Formula  Symmetry  System  Functional  Remark  Result  experimental value
Pb4SSe2Te  #160  +1% biaxial strain in the (0001) plane  DFT (PBE)  -  cell volume per atom 31 Å3/atom  -
Ag2NiSn  #129  -1.5% biaxial strain in the (001) plane  DFT (PBEsol)  doubtful  strain energy 2.317 meV/atom  -
SeCl4  P212121  -  TASK  -  computed lowest direct bandgap 2.863 eV  -
TiCu2Al  #99  -  DFT (LDA)  -  average DOS within approximately ±0.2 eV of the Fermi level 0.660 states/eV per atom; average v_F 3.568 10⁵ m/s  -
PbTiCSe  R3m  +1.5% biaxial strain in the (0001) plane  rev-vdW-DF2  -  cell length a 3.855 Å; lattice parameter c 23.37 Å; D_calc 5.730 g/cm3; mean NN distance 2.168 Å; shortest center-to-vertex distance in the Ti coordination polyhedron 1.848 Å; largest Ti–ligand distance in the first coordination shell 1.848 Å  -
PbZrO3  #62  -  CHGNet 0.3.0 (machine-learned potential)  -  energy difference ΔE with respect to the Pm-3m phase -53.78 meV/atom  -
ordered Sn0.25Si0.75S2  #5  +1.8% shear strain between [010] and [001]  DFT (PBE)  -  computed band gap E_g 2.3 eV  -
TaVNb2S10  #8  -  DFT (PBEsol)  -  mean distance between the S site and its first-shell neighbors 2.375 Å  -
InBSb2  #160  -  DFT (LDA)  -  average DOS within approximately ±0.2 eV of the Fermi level 0.193 states/eV per atom; average v_F 4.493 10⁵ m/s  -
Ta6AuAg  Pm-3  -  SevenNet-l3i5 (machine-learned potential)  -  bulk modulus 191 GPa  -
Co  Fm-3m  -  DFT (r2SCAN)  -  average DOS within approximately ±0.2 eV of the Fermi level 0.650 states/eV per atom; average v_F 5.526 10⁵ m/s; spin polarization ratio near the Fermi energy -61.52 %; maximum atom-resolved spin moment 1.990 Bohr magnetons  Co (cubic close-packed (fcc), nanocrystalline, Fm-3m): ordered moment 1.8 μB (film, 21.6 nm, for Co, 300 K, SQUID magnetometry)
ordered Ge0.125Sn0.875  #215  -  DFT (PBE)  doubtful  average DOS within approximately ±0.2 eV of the Fermi level 0.096 states/eV per atom  -